Calculated properties

Y2CoGa8 (space group P4/mmm); DFT-LDA; density of states within about 0.4 eV of the Fermi level: 0.331 states/eV per atom
PbZrO3 (space group Pnma); GGA-PBEsol; calculated band gap: 2.5 eV
β-brass (CuZn) (space group Pm-3m), -3.6% biaxial strain in the (110) plane, other dimensions held; r²SCAN; density of states within about 0.2 eV of the Fermi level: 0.224 states/eV per atom; mean Fermi velocity: 13.71 10⁵ m/s; energy relative to the unstrained cell: 35.95 meV/atom; mean in-plane stress, positive in tension: -14.43 GPa
CoCu (space group R-3m), +1.5% uniaxial strain along [11-20]; GGA-PBE; density of states within about 0.2 eV of the Fermi level: 0.948 states/eV per atom; mean Fermi velocity: 3.507 10⁵ m/s; spin polarisation near the Fermi level: -64.37 %; largest spin moment on one atom: 1.611 μB; energy relative to the unstrained cell: 1.640 meV/atom; uniaxial stress, positive in tension: 2.927 GPa
wurtzite ZnO, on the lattice of MgO; GW (G₀W₀@PBE); calculated band gap: 2.1 eV; vs lab value: unstrained ZnO (wurtzite, P63mc): band gap 3.37 eV (bulk)
MgZn2O3 (space group P3m1), -4.5% biaxial strain in the (10-10) plane; rigid-ion Morse (force field); energy relative to the unstrained cell: 19.28 meV/atom; mean in-plane stress, positive in tension: -5.496 GPa
Sn2PbSi5 (space group Cmm2), -1% biaxial strain in the (001) plane; r²SCAN; longest distance from Pb to its first shell of neighbours: 2.764 Å; strain normal to the (001) plane: 0.802 %
Sn2GePb2 (space group Imm2); GGA-PBEsol; density of states within about 0.2 eV of the Fermi level: 0.203 states/eV per atom; shear modulus (Hill average): 15.70 GPa; Young's modulus (Hill average): 41.44 GPa; Poisson's ratio (Hill average): 0.320; longitudinal speed of sound in a polycrystal: 2.930 km/s; transverse speed of sound in a polycrystal: 1.509 km/s
TaBiV2O10 (space group Pm); PET-OMat-S (machine-learned potential); volume: 14 Å³ per atom
PbZr3O4Cl6 (space group Fm-3m), at 12 GPa; r²SCAN+rVV10; volume: 15 Å³ per atom
Ga2AlAs3 (space group Imm2), +3% biaxial strain in the (001) plane; GGA-PBEsol; longest distance from Al to its first shell of neighbours: 2.486 Å; strain normal to the (001) plane: -2.985 %
CuMn2AsSe4 (space group Cm); GGA-PBEsol; lattice constant a: 13.89 Å; lattice constant b: 4.032 Å; lattice constant c: 6.452 Å; density: 5.204 g/cm³; mean distance to the nearest neighbour: 2.405 Å; β of the conventional cell: 94.90 °
cubic Mg2Si; AM05; volume: 21 Å³ per atom; vs lab value: volume 21.22 Å³/atom (diffraction)
Pb2HgH6 (space group I4/mmm); GGA-PBEsol; density of states at the Fermi level: 0.205 states/eV per atom
ordered MgSn0.5Ge0.5O3 (space group R3); vdW-DF-cx (remark: doubtful: it includes the strain energy of another functional's geometry); formation energy: -2.3 eV per atom
orthorhombic tridymite (SiO2) (space group C2221), -0.8% biaxial strain in the (100) plane; non-SCC DFTB (tight binding); volume: 14 Å³ per atom; vs lab value: unstrained SiO2 (C2221): volume 15.08 Å³/atom (diffraction)
CuAu-I ordered In0.5Ga0.5As (space group P-4m2), -1.5% biaxial strain in the (001) plane; GGA-PBE; strain normal to the (001) plane: 1.439 %
ordered Ca3Sn0.5Ge0.5O (space group P4/mmm); PBE+D3(BJ) (remark: doubtful); shear modulus (Hill average): 50.39 GPa; Young's modulus (Hill average): 118.7 GPa; elastic constant C11: 131.4 GPa; elastic constant C12: 22.56 GPa; elastic constant C13: 30.37 GPa; elastic constant C33: 124.0 GPa
PbHgTe2 (space group R-3m); GGA-PBE; volume: 32 Å³ per atom
ordered Sn0.5Ge0.5Se0.5Te0.5 (space group R3m), +1% uniaxial strain along [0001]; vdW-DF-cx; volume: 27 Å³ per atom
AlCo (space group R-3m); GGA-PBEsol; volume: 12 Å³ per atom
BeHg3S3Te (space group Pmm2); GGA-PBEsol; density of states within about 0.2 eV of the Fermi level: 0.347 states/eV per atom
Mg3Zn5O8 (space group P3m1), P3m1 order with 25% unlike pairs; HSE03; calculated band gap: 2.8 eV
Ga4PAs3 (space group Fmm2); GGA-PBEsol; energy relative to the Pmm2 order: -0.972 meV/atom